Task: estimate the HSE06 result for a neutral vacancy on the In sublattice (site 3 of 4) in As2 In3 Sb1 (Pmm2, #25) (24-atom cell, chemical potentials of the pure elements) (remark: doubtful: it includes the strain energy of another functional's geometry).
Answer: formation energy 2.9 eV

Q: What does r²SCAN give for a (100)-oriented film of Ni7 Pd5 (~12 Å slab cut parallel to {10-12} of the hexagonal parent structure, with Fe occupying the outermost Pd sites)?
A: The work function is 4.6 eV.

Task: estimate the vdW-DF-cx result for a neutral Ni-on-Pt antisite in Al4 Ni3 Pt1 (I4/mmm, #139) (32 atoms per supercell).
Answer: density of states within about 0.4 eV of the Fermi level 0.428 states/eV per atom

Q: What does HSEsol give for Ca5 Mg4 Y1(1 1 0) surface (P4/mmm, #123) (10.9-Å-thick slab)?
A: The work function is 3.0 eV.

Q: What does PBEsol give for a neutral Sc vacancy (site 3 of 3) in Sc5SiS5 (C2/m) (44-atom cell)?
A: The density of states within about 0.4 eV of the Fermi level is 0.183 states/eV per atom.

Task: estimate the PBEsol result for In-site Cd (site 2 of 4) in In4 N3 P1 (P3m1, #156) (1/16 substitution) (remark: doubtful).
Answer: substitution energy 0.8 eV

Q: What does r²SCAN give for a neutral vacancy on the In sublattice (6-fold site) in In3 Se8 Sn3 (R-3m, #166) (28-atom cell, chemical potentials of the pure elements)?
A: The formation energy is 1.6 eV.

Q: What does LDA give for a neutral vacancy on the Ba sublattice in Ba1 Si1 Sr1 (F-43m, #216) (24 atoms per supercell)?
A: The calculated widest gap near the Fermi level is 0.515 eV and the calculated gap between filled and empty levels is 0.000 eV.

Task: estimate the r2SCAN-L result for VMoF6 (R-3).
Answer: largest spin moment on one atom 2.523 μB

Q: What does SevenNet-l3i5 (machine-learned potential) give for Hf-site Li in AlB2-type hafnium diboride (P6/mmm, #191) (1/8 substitution)?
A: The substitution energy is 2.3 eV.

Task: estimate the HSE06@PBE result for Sb substituting for Si in α-quartz SiO2 (P3221) (11.1% Sb).
Answer: calculated widest gap near the Fermi level 3.420 eV, calculated gap between filled and empty levels 1.848 eV, net spin moment of the cell 1 μB and largest spin moment on one atom 0.200 μB
When undoped SiO2 (P3121) is measured, the band gap is 8.6 eV (XPS valence edge plus core-level electron energy loss onset).

Task: estimate the LDA result for S2 Se7 Te1 Zn10 (P1, #1) (two solute atoms far from each other).
Answer: calculated widest gap near the Fermi level 1.044 eV and calculated gap between filled and empty levels 1.044 eV